DFT results

PbGa (space group Pm-3m) by PET-MAD-S 1.6 (machine-learned potential) => volume 25.4 Å³ per atom
2H-SiC (space group P63mc), started as wurtzite by LDA => volume 10.2 Å³ per atom; vs lab value: volume 10.34 Å³/atom (diffraction)
Al₂PSb (space group No. 115), -1.2% [100] uniaxial strain by PET-OMat-S (machine-learned potential) => volume 25.0 Å³ per atom
CoRuAl2 (space group P4/mmm), -1.5% uniaxial strain along [001] by GGA-PBE => volume 12.6 Å³ per atom
Ba₃SrBi₂ (space group No. 71) by GGA-PBE => volume 45.1 Å³ per atom
Cs₃MnCo₂F₉ (space group No. 194) by PBE+U => volume 16.9 Å³ per atom
CsBa₂AsBr₂ (space group No. 187), (0001)-plane biaxial strain: -1.5% by GGA-PBEsol => volume 39.0 Å³ per atom
VW₂N₃ (space group No. 155), (0001)-plane biaxial strain: -2.4% by PET-OMat-S (machine-learned potential) => volume 9.5 Å³ per atom
NiAs-type zirconium monotelluride by LAK => volume 25.0 Å³ per atom; vs lab value: volume 22.49 Å³/atom (diffraction)
KLaTi2O6 (space group P4/mmm) by SevenNet-0+D3(BJ) (machine-learned potential) => volume 12.0 Å³ per atom
YAgSi (space group No. 189) by PET-MAD-S 1.6 (machine-learned potential) => volume 20.1 Å³ per atom
K2TiWO6 (space group P4/mmm) by SevenNet-0 (machine-learned potential) => volume 12.6 Å³ per atom